Calculated properties

WO3 [Pm-3m], -1% uniaxial strain along [110] by DFT (PBE) -> volume per atom 13.8 Å³/atom [expt.: unstrained WO3 (P21/c): volume = 13.22 Å³/atom (diffraction)]
Fe6Co [C2/m] by DFT (PBE) -> volume per atom 11.5 Å³/atom
CoPdSbAs [Pmm2], +2.4% biaxial strain in the (001) plane by PET-OMAD-S (machine-learned potential) -> volume per atom 17.0 Å³/atom
Pb2In2O5 [Ima2] by DFT (PBE) -> volume per atom 16.9 Å³/atom
NbMoAl6 [P4/mmm], at 16 GPa by optB86b-vdW -> volume per atom 14.0 Å³/atom
Ge3Si5 [Amm2], +4.5% biaxial strain in the (001) plane by Tersoff (force field) -> volume per atom 22.0 Å³/atom
PbZr3O4F6 [Fm-3m], at 12 GPa by PET-MAD-S 1.6 (machine-learned potential) -> volume per atom 11.0 Å³/atom
osbornite (titanium(III) nitride), +1.5% biaxial strain in the (001) plane by PBE+D3(BJ)-ATM -> volume per atom 9.6 Å³/atom [expt.: unstrained TiN (Fm-3m): volume = 9.51 Å³/atom (diffraction)]
SnMoS4 [P-6m2], +2% biaxial strain in the (0001) plane by PBE+D3(BJ) -> volume per atom 20.1 Å³/atom
cubic aluminium antimonide, +1% biaxial strain in the (111) plane by r2SCAN+SOC -> volume per atom 30.0 Å³/atom [expt.: unstrained AlSb (F-43m): volume = 28.86 Å³/atom (diffraction)]
GdAuCu4Zn [Pnma] by PBE+U -> volume per atom 15.7 Å³/atom
Cr4Mn19B2C4 [Imm2] by DFT (PBE) -> volume per atom 9.8 Å³/atom
Ta2Nb3P5 [R-3m] by DFT (PBE) -> volume per atom 16.3 Å³/atom
dicobalt silicide [Fm-3m], spins ferromagnetic by DFT (PBE) -> volume per atom 12.2 Å³/atom [expt.: Co2Si (Pnma): volume = 10.89 Å³/atom (diffraction)]
trimagnesium diarsenide [Pn-3m] by PW91 -> volume per atom 24.6 Å³/atom [expt.: volume = 22.70 Å³/atom (diffraction)]
InGaSbAs [Cm] by MACE-MPA-0+D3(BJ) (machine-learned potential) -> volume per atom 28.7 Å³/atom
titanium(IV) oxide [P3121], -0.5% uniaxial strain along [11-20] by DFT (r2SCAN) -> volume per atom 19.7 Å³/atom [expt.: unstrained TiO2 (P42/mnm): volume = 10.41 Å³/atom (diffraction)]
HfTiSe4 [P-4m2] by DFT (PBE) -> volume per atom 22.8 Å³/atom
TiTaW2 [P4/mmm] by DFT (PBEsol) -> volume per atom 16.1 Å³/atom
FeCoNi2B4 [Pm] by SevenNet-l3i5 (machine-learned potential) -> volume per atom 8.0 Å³/atom
Hf2Nb2CrN5 [R3m] by DFT (PBEsol) -> volume per atom 10.4 Å³/atom
B5AlN4P2 [Cm] by PET-OMat-S (machine-learned potential) -> volume per atom 10.8 Å³/atom
ZrHfC2 [R-3m] by DFT (PBEsol) -> volume per atom 12.5 Å³/atom
Ge2SSe [P21/m], +2.4% biaxial strain in the (001) plane by rev-vdW-DF2 -> volume per atom 23.1 Å³/atom